Simulation summary

tetragonal CrPd4Au3 [I4/mmm] (ferromagnetic order) was studied in DFT-PBEsol, where its magnetic moment equals 0.42 μB/atom.

monoclinic ordered MnSi0.5Ge0.5 [P2_1] was studied in AM05, where its magnetic moment equals 0.48 μB/atom. In the lab, MnSi0.5Ge0.5 (alloy, B20 cubic chiral, P213) shows a saturation moment per atom of 0.5 μB (high-field magnetization).

MnN [I4/mmm] (-1% biaxial strain in the (100) plane) was studied in DFT-HSE06, where its magnetic moment equals 0.00 μB/atom.

Within PBEsol+SOC, tetragonal Pu2Rh2In [P4/mbm] is found to have a magnetic moment of 1.75 μB/atom.

Within DFT-HSE06, Mn3B7O13Br [F-43c] (spins up-up-down) is found to have a magnetic moment of 0.21 μB/atom.

tetragonal VO2 [I4_1/amd] was studied in DFT-HSE06, where its magnetic moment equals 0.33 μB/atom.

Within DFT (LDA), rhombohedral NiRhF6 [R-3] is found to have a magnetic moment of 0.37 μB/atom.

Within optB88-vdW+SOC, tetragonal Y2MnNi4Sb3 [P-4m2] is found to have a magnetic moment of 0.36 μB/atom.

tetragonal FeIr8 [I4/mmm] was studied in vdW-DF-cx, where its magnetic moment equals 0.16 μB/atom.

orthorhombic Cr2RhPt [Cmmm] (keeping the V2RhPt lattice) was studied in DFT-PBEsol, where its magnetic moment equals 0.26 μB/atom.

BaFeRhO6 [P312] (at 1.5 GPa) was studied in PBEsol+SOC (remark: doubtful), where its magnetic moment equals 0.12 μB/atom.

tetragonal U2Pd2Sn [P4/mbm] was studied in DFT (LDA), where its magnetic moment equals 0.79 μB/atom.